Crystal & Space group & Case & Method & Remark & Result & measured \\
\hline
hexagonal iron aluminum germanide Fe$_3$Al$_2$Ge & P6$_3$/mmc & (10$\bar{1}$0) surface, slab thickness = 8.4 Å & DFT (PBEsol) & - & DOS within ~0.2 eV of E$_F$ 0.829 states/eV per atom; near-E$_F$ spin polarization -44.99 %; max. atomic spin moment m$_s$ 2.159 μB & - \\
orthorhombic Pd$_6$Sc$_3$InLuY & Imm2 & - & r2SCAN+D3(BJ)-ATM & - & DOS within ~0.4 eV of E$_F$ 0.545 states/eV per atom; energy relative to the composition-weighted average of YLu$_2$Sc$_3$Pd$_6$ and YIn$_2$Sc$_3$Pd$_6$ in their Immm forms 9.702 meV/atom & - \\
hexagonal Ru$_3$Ir intermetallic & P$\bar{6}$m2 & (11$\bar{2}$0) surface, slab thickness = 6.7 Å & DFT (r2SCAN) & - & work function 4.54 eV & - \\
rhombohedral lanthanum yttrium hafnium oxide LaY$_3$Hf$_4$O$_{14}$ & R$\bar{3}$m & - & SevenNet-0 (machine-learned potential) & - & ΔH$_f$ -3.60 eV per atom & - \\
orthorhombic NbNa$_3$S$_2$Se$_2$ & Fmm2 & antimony substitutional on selenium, 1 in every 8 substituted & DFT (r2SCAN) & - & total spin moment per cell 0.999 μB; max. atomic spin moment m$_s$ 0.296 μB & - \\
orthorhombic Mo$_2$RhNi intermetallic & Pmmm & (110) surface, slab thickness = 6.6 Å & DFT (r2SCAN) & - & surface energy per unit area 2.60 J/m² & - \\
Ta5Mo2 & C2/m & - & DFT (PBEsol) & - & V/N 16.9 A^3/atom & - \\
rhombohedral yttrium gallium selenide Y$_2$Ga$_2$Se & R$\bar{3}$m & - & hybrid DFT (HSE06) & doubtful: it includes the strain energy of another functional's geometry & ΔH$_f$ -1.32 eV per atom & - \\
rhombohedral ScHf$_2$Zr$_4$ intermetallic & R$\bar{3}$m & (0001) surface, slab thickness = 17.9 Å & hybrid DFT (HSE06) & - & DOS within ~0.2 eV of E$_F$ 0.803 states/eV per atom & - \\
AuCu5Sn6 & R-3 & - & DFT (r2SCAN) & - & DOS within ~0.4 eV of E$_F$ 0.316 states/eV per atom & - \\
alpha-gallium sesquioxide & R$\bar{3}$c & (11$\bar{2}$0) surface, slab thickness = 5.0 Å & DFT (r2SCAN) & - & surface energy per unit area 1.62 J/m² & - \\
YMn2Al2C & P4/mmm & neutral Mn vacancy, 24-atom cell, from the pure elements & DFT (PBEsol) & doubtful & formation energy E$_f$ 2.04 eV & - \\
orthorhombic strontium magnesium antimonide Sr$_2$MgSb$_2$ & Cmc2$_1$ & - & PET-MAD-S 1.6+D3(BJ) (machine-learned potential) & - & B$_0$ 33 GPa & - \\
monoclinic HgCu$_2$SiS$_2$Se$_2$ & C2 & neutral silicon-on-copper antisite, supercell of 32 atoms & DFT (LDA) & - & calculated maximum gap around the Fermi energy 0.392 eV; calculated electronic gap between occupied and empty levels 0.000 eV & - \\
tetragonal Pu$_2$Pt$_2$In intermetallic & P4/mbm & - & DFT (r2SCAN) & not the ground state & DOS within ~0.4 eV of E$_F$ 1.228 states/eV per atom; near-E$_F$ spin polarization 56.93 %; max. atomic spin moment m$_s$ 5.010 μB & - \\
trigonal Sc$_2$CuGa$_3$ intermetallic & P3m1 & - & DFT (r2SCAN) & - & ΔH$_f$ -0.64 eV per atom & - \\
tetragonal gold tin antimonide Au$_3$SnSb$_2$ & I4/mmm & neutral missing gold atom (next to 5 Sb and 1 Sn), 30-atom supercell, elemental reference states & MACE-MPA-0 (machine-learned potential) & - & formation energy E$_f$ 0.43 eV & - \\
monoclinic Ba$_8$N$_4$BrClI$_2$ & P2/m & - & hybrid DFT (HSE06) & - & D$_{calc}$ 5.261 g/cm3; average nearest-neighbor distance 2.970 Å; length of lattice vector a 7.196 Å; cell parameter along the b axis 4.156 Å; c-axis lattice parameter 16.26 Å; lattice angle β of the conventional cell 98.45 deg & - \\
tetragonal Pt$_6$AuGa intermetallic & P4/mmm & - & GAM & - & DOS within ~0.4 eV of E$_F$ 0.897 states/eV per atom & - \\
tetragonal lanthanum iron iridium silicide LaFeIrSi$_2$ & I$\bar{4}$m2 & - & PET-OMat-S (machine-learned potential) & - & single-crystal elastic constant C44 92.27 GPa; ν$_{VRH}$ 0.233; polycrystalline longitudinal sound velocity 5.200 km s⁻¹; polycrystalline shear wave velocity 3.069 km s⁻¹; θ$_D$^el 392.7 K & - \\
monoclinic calcium yttrium oxide CaYO$_4$ & Cm & (010) surface, slab thickness = 3.7 Å & SOGGA & doubtful: it includes the strain energy of another functional's geometry & surface energy per unit area 0.97 J/m² & - \\
monoclinic PbGe$_2$F$_6$ & C2/m & neutral missing fluorine atom (site 1 of 2), supercell of 36 atoms & LAK & - & total spin moment per cell 1 μB; max. atomic spin moment m$_s$ 0.204 μB & - \\
monoclinic beryllium diphosphide & P2$_1$/c & - & PET-OMAD-S (machine-learned potential) & - & ΔH$_f$ -0.33 eV per atom & - \\
Al2Se5 & C2/m & neutral Se vacancy (3-fold site), 42-atom cell, Se-rich & DFT (LDA) & doubtful: it includes the strain energy of another functional's geometry & formation energy E$_f$ 3.34 eV & - \\
ilmenite NiTiO3 & R-3 & N substituting for O, 1 in 24 & LDA+U & not the ground state & total spin moment per cell 15 μB; max. atomic spin moment m$_s$ 1.668 μB & - \\
Heusler SnNi$_2$Nb & - & (110) surface, slab thickness = 10.8 Å & DFT (PBEsol) & - & DOS within ~0.2 eV of E$_F$ 0.582 states/eV per atom & - \\
FeCoGa & I4mm & - & hybrid DFT (HSE06) & doubtful: it includes the strain energy of another functional's geometry & ΔH$_f$ -0.13 eV per atom & - \\
tetragonal BaMgAg intermetallic & P4/nmm & (100) surface, slab thickness = 9.4 Å & HSE12s & doubtful & DOS within ~0.2 eV of E$_F$ 0.545 states/eV per atom & - \\
Tl2S2Te & Cmc21 & - & DFT (PBEsol) & - & lowest q = 0 optical phonon frequency ν$_{opt}$ (minus sign if imaginary) 26.90 cm-1 & - \\
tetragonal cobalt gallium germanide Co$_4$Ga$_3$Ge & P4/mmm & (110) surface, slab thickness = 6.0 Å & HSE12 & doubtful & work function 4.15 eV & - \\
triclinic copper(II) tantalate & P$\bar{1}$ & - & DFT (PBEsol) & not the ground state & max. atomic spin moment m$_s$ 0.620 μB & - \\
2H-silver aluminium oxide & - & arsenic substitutional on aluminum, 1 in every 8 substituted & hybrid DFT (HSE06) & - & calculated maximum gap around the Fermi energy 1.103 eV; calculated electronic gap between occupied and empty levels 1.103 eV & undoped AgAlO2 (Pna21): band gap = 2.8 eV (powder) \\